Calculations on monoclinic Li2Sb2SeS3 (space group Pm) with PBE yield an average nearest-neighbor distance for sulfur atoms of 2.449 angstrom and an average nearest-neighbor distance for selenium atoms of 2.706 angstrom.
With LDA, we obtain for rhombohedral Ga7AsSb6 (space group R3m) a DOS within ~0.4 eV of E_F of 0.046 states/eV per atom.
With Stillinger-Weber (force field), we obtain for CdHgZnTe3 (space group Cm) (remark: without LO-TO splitting) a highest Γ-point phonon frequency of 259 cm^-1.
With PBE, we obtain for a thin film exposing the (010) face of Al2Ni3Be (~12 Å slab cut parallel to the {110} planes of the cubic parent structure) an electron work function of 4.6 eV.
Calculations on a thin film exposing the (11-20) face of PtCo (~8 Å slab cut parallel to the {110} planes of the cubic parent structure) with PBEsol yield an electron work function of 5.0 eV.
With LDA, we obtain for tetragonal Al2CuNi(110) surface (space group P4/mmm) (6.2 Å thin film) (remark: doubtful) a DOS within ~0.2 eV of E_F of 0.390 states/eV per atom.
Calculations on tetragonal ordered Mg0.5Zn0.5O(110) surface (space group P4/mmm) (4.3 Å thin film) with PBE yield a calculated band gap E_g of 1.2 eV. As measured, Mg0.5Zn0.5O (alloy, P63mc) has a band gap of 4.5 eV (film).
With PBEsol, we obtain for a neutral Ni-on-Al antisite in CoNi3Al4 (space group Im-3m) (32-atom cell) a DOS within ~0.4 eV of E_F of 0.544 states/eV per atom, a spin polarization ratio near the Fermi energy of -8.75 % and a largest on-site spin moment of 0.650 Bohr magnetons.
Calculations on a neutral Sc-on-Cr antisite (Sc_Cr) in rhombohedral scandium chromite (space group R3c) (supercell of 40 atoms) with LDA yield a cell spin magnetic moment of 21 Bohr magnetons and a largest on-site spin moment of 2.961 Bohr magnetons.
With PBEsol, we obtain for rhombohedral AlGaIn3P5 (space group R3m) a C13 of 40.49 GPa, a C33 of 141.8 GPa, a C44 of 32.78 GPa, a Poisson's ratio (Hill) of 0.281, an empirically estimated Vickers hardness of 5.617 GPa and a longitudinal wave speed c_L in a polycrystal of 5.363 km s⁻¹.
With PBE, we obtain for orthorhombic Li8SiGeO8 (space group Amm2) a mean Si–neighbor distance (4 nearest neighbors) of 1.665 angstrom.
With LDA, we obtain for cubic palladium(111) surface (space group Fm-3m) (20.1 Å thin film) (remark: doubtful: it includes the strain energy of another functional's geometry) a surface formation energy of 1.9 J m-2. When Pd (fcc, Fm-3m) is measured, the mean surface energy is 2.1 J/m².
Calculations on the (001) surface of rock-salt LuBi (space group Fm-3m) (15.3 Å film) with LDA (remark: doubtful: it includes the strain energy of another functional's geometry) yield a surface formation energy of 0.7 J m-2.
With PBEsol, we obtain for substitutional Sn on the Ti site (Sn_Ti) in tetragonal TiHf2CN2 (space group I4mm) (site fraction 1/5) a length of lattice vector a of 3.180 angstrom, a c of 13.39 angstrom, an average distance from the impurity site to the 6 nearest atoms of 2.254 angstrom and a relative variation of the volume per atom of 1.897 %.
With PBE, we obtain for Cr substituting for Mo in Mo (space group Im-3m) (1 in 32) a length of lattice vector a of 3.155 angstrom, an average distance from the impurity site to the 8 nearest atoms of 2.708 angstrom and a relative variation of the volume per atom of -0.747 %.
Calculations on cubic FeRu (space group Pm-3m) with PBE yield a length of lattice vector a of 2.960 angstrom, a crystal density of 10.05 g/cm³, an average distance from each atom to its closest neighbor of 2.564 angstrom and a closest atom–atom distance of 2.564 angstrom.
With PBE, we obtain for a neutral Hf-on-Ag antisite (Hf_Ag) in tetragonal Ga2AgHf (space group P4/mmm) (32-atom supercell, referenced to the pure elements) a ΔE_f of 0.1 eV.
Calculations on a neutral Sb-on-Nb antisite (Sb_Nb) in rhombohedral NbNa2SbO6 (space group R3) (40-atom supercell, referenced to the pure elements) with MACE-MPA-0 (machine-learned potential) yield a ΔE_f of 3.6 eV.
Calculations on Zn2SSe (space group R3m) with PBE yield a calculated band gap E_g of 1.6 eV.
Calculations on Rb substituting for K in K (space group Im-3m) (1 in 32) with WC yield a DOS within ~0.4 eV of E_F of 0.697 states/eV per atom.
Calculations on monoclinic AlGaInN3(100) surface (space group P21) (9.8 Å thin film) with HSE06@PBE yield a valence band maximum below the vacuum level of 6.4 eV.
With PBEsol, we obtain for tetragonal Ga2PtFe (space group P4/mmm) a bulk modulus B_0 of 205 GPa.
Calculations on substitutional Hg on the Sb site (Hg_Sb) in a sheet of ScSbSeTe2 (site fraction 1/7) with r2SCAN (remark: doubtful) yield a substitutional energy of 0.2 eV.
Calculations on a sheet of 2H-TaS2 (space group P63/mmc) (1 layer) with PBE+D3(BJ) yield an average distance from each atom to its closest neighbor of 2.472 angstrom, a distance between the outermost atomic planes of 3.134 angstrom and a length of lattice vector a of 3.312 angstrom.